Simulation summary

r²SCAN gives MnP-type RhAs a cell parameter a of 5.678 Å, a unit cell dimension b of 3.614 Å, a unit cell dimension c of 6.092 Å, a mass per unit volume of 9.449 g/cm3, a nearest-neighbor distance averaged over all atoms of 2.427 Å and a minimum first-shell distance around As of 2.427 Å. When RhAs (Pnma) is measured, a = 5.65, b = 3.58, c = 6 Å (on the paper's own axes) and the density is 9.72 g/cm³ (cherepanovite, natural mineral with minor Ru, Pt, Ni, calculated from X-ray cell).

r²SCAN predicts that KAlS2 [C2] has a cell parameter a of 12.12 Å, a unit cell dimension b of 7.020 Å, a unit cell dimension c of 5.817 Å, a mass per unit volume of 1.789 g/cm3, a nearest-neighbor distance averaged over all atoms of 2.472 Å and an interaxial angle β in the conventional cell of 102.3 °.

GGA-PBEsol gives cubic perovskite BaBiO₃ (at 4.5 GPa) a cell parameter a of 4.313 Å, a mass per unit volume of 8.163 g/cm3 and a volumetric strain of -3.499 %. Experimentally, BaBiO3 (orthorhombic) at ambient pressure has a density of 7.88 g/cm³.

HSE06+D3 predicts that C6H14N4O6 [P21/c] (+1.5% biaxial strain in the (100) plane) has a cell parameter a of 4.931 Å, a unit cell dimension b of 10.56 Å, a unit cell dimension c of 10.32 Å, a mass per unit volume of 1.518 g/cm3, a nearest-neighbor distance averaged over all atoms of 1.102 Å and a minimum first-shell distance around C of 1.086 Å. In the lab, C6H14N4O6 (P21/c) shows a = 5.108, b = 10.539, c = 10.223 Å (200 K, X-ray diffraction, on the paper's own axes).

r²SCAN predicts that Ag3Be2F7 [I4/mmm] (at 16 GPa) has a cell parameter a of 3.442 Å, a unit cell dimension c of 19.07 Å, a mass per unit volume of 6.976 g/cm3, a nearest-neighbor distance averaged over all atoms of 1.879 Å and a mean distance between the beryllium site and the 6 closest atoms of 1.733 Å.

HSE06+D3 gives C5 Fe1 O5 [C2/c] a cell parameter a of 11.73 Å, a unit cell dimension b of 6.744 Å, a unit cell dimension c of 9.307 Å, a mass per unit volume of 1.859 g/cm3, a nearest-neighbor distance averaged over all atoms of 1.202 Å and an interaxial angle β in the conventional cell of 108.1 °. In experiments on C5 Fe1 O5 (C2/c), a = 11.71, b = 6.8, c = 9.28 Å (X-ray diffraction, on the paper's own axes).

r²SCAN predicts that Na2 Ni1 O2 [Immm] (-1% biaxial strain in the (100) plane) has a cell parameter a of 2.840 Å, a unit cell dimension b of 4.488 Å, a unit cell dimension c of 9.345 Å, a mass per unit volume of 3.811 g/cm3, a nearest-neighbor distance averaged over all atoms of 2.042 Å and a minimum first-shell distance around Na of 2.282 Å.

r²SCAN gives ordered Ta₀.₇₅Nb₀.₂₅Ru [I4/mmm] a cell parameter a of 4.310 Å, a unit cell dimension c of 13.66 Å, a mass per unit volume of 13.61 g/cm3, a nearest-neighbor distance averaged over all atoms of 2.713 Å, a minimum first-shell distance around Ta of 2.676 Å and a longest Ta bond length in the first coordination shell of 3.411 Å.